O₆SbSrTa [P312]
functional: DFT-PBEsol
electron band mass: 0.55 m_e

Se₂W [P6̄m2]
functional: r2SCAN+D3(BJ)
V/N: 21.1 Å³/atom
experiment: Se2W (P63/mmc): volume 20.15 Å³/atom (diffraction)

Cr₄InNiSe₈ [F4̄3m], ε_[001] = +0.75%, uniaxial
functional: hybrid DFT (HSE06)
remark: doubtful
max. atomic spin moment ms: 3.209 μ_B

C₄N₄O₄Si [P2₁/c]
functional: optB88-vdW
computed electronic band gap: 5.74 eV

NbHfSTe3 [P3m1]
functional: PET-OMat-S (machine-learned potential)
remark: doubtful: it includes the strain energy of another functional's geometry
ΔHf: -0.71 eV atom⁻¹

Co₆MnTi [P4/mmm]
functional: v2-sregTM
computed electronic band gap: 0.00 eV

CoMoTi [P3m1]
functional: mBEEF
D(E) averaged from about 0.2 eV below to about 0.2 eV above EF: 1.181 states/eV per atom
mean carrier speed at the Fermi energy: 2.467 10⁵ m/s
spin polarization near the Fermi level: 3.59 %
max. atomic spin moment ms: 1.602 μ_B

AlAsIn₃N₃ [P3m1], same cell size and shape as In₃AlN₃P
functional: DFT-PBEsol
D(E) averaged from about 0.2 eV below to about 0.2 eV above EF: 0.159 states/eV per atom

Sr4CdS5 [I4/m], on the lattice of Sr4PbS5
functional: hybrid DFT (HSE06)
computed lowest direct bandgap: 2.935 eV

ordered Mg₀.₂₅Zn₀.₇₅S₀.₂₅Te₀.₇₅ [Amm2], ε_[100] = +1%, uniaxial
functional: hybrid DFT (HSE06)
electron band mass: 0.16 m_e

Lu₃Ru₂Zn₄ [C2/m], same cell size and shape as La₃Ru₂Zn₄
functional: DFT-PBEsol
D(E) averaged from about 0.2 eV below to about 0.2 eV above EF: 0.558 states/eV per atom
Hill shear modulus: 18.02 GPa
isotropic Young's modulus in the Voigt–Reuss–Hill (VRH) scheme: 45.11 GPa
polycrystalline Poisson's ratio ν (Hill average): 0.252
speed of sound (longitudinal, polycrystalline): 2.508 km/s
polycrystalline transverse sound velocity: 1.444 km/s

C₂Cl₄N₃P [Cmcm]
functional: r2SCAN+D3(BJ)
remark: doubtful
electron band mass: 4.37 m_e

BRh [P6₃/mmc]
functional: MACE-MPA-0 (machine-learned potential)
lowest zone-center optical phonon frequency (negative if imaginary): 170.1 1/cm

C₃₀H₃₂N₂O₂ [P1̄], under an applied pressure of 3 GPa
functional: TASK
computed lowest direct bandgap: 1.029 eV

Os4Al [I4/m]
functional: PET-OMat-S (machine-learned potential)
Hill shear modulus: 92.34 GPa
isotropic Young's modulus in the Voigt–Reuss–Hill (VRH) scheme: 250.0 GPa
C11: 388.1 GPa
C12: 246.2 GPa
C13: 215.6 GPa
C33: 431.1 GPa

GeMoN₄Na₂ [I4̄]
functional: hybrid DFT (HSE06)
K0: 81 GPa

AsMoPTa [Imm2]
functional: DFT-PBEsol
V/N: 15.6 Å³/atom

Ag₂S₃ [R3̄m]
functional: r2SCAN+D3(BJ)
V/N: 17.5 Å³/atom

K3TaSeTe3 [R3m]
functional: MVS
orientationally averaged effective hole mass (harmonic average): 0.690 m_e

PbHg3SeTe3 [Pmm2]
functional: r2SCAN+D3(BJ)
computed electronic band gap: 0.68 eV

Bi₂Ca₅O₂ [P4/mmm]
functional: DFT-PBEsol
median optical transition energy E_med: 3.484 eV

BaLaNaS₃ [Cmcm]
functional: DFT (r2SCAN)
orientationally averaged effective hole mass (harmonic average): 1.418 m_e

Al₅In₂N₂P₅ [R3m]
functional: DFT (r2SCAN)
crystal density: 3.463 g/cc
mean nearest-neighbor separation: 2.213 angstrom
cell parameter a: 3.740 angstrom
unit-cell edge length c: 65.02 angstrom
N-site bond length averaged over the 4 nearest neighbours: 2.130 angstrom

AgInSe₂ [R3̄m]
functional: MGGAC
computed lowest direct bandgap: 0.346 eV
experiment: AgInSe2 (chalcopyrite, I-42d): band gap 1.24 eV (300 K)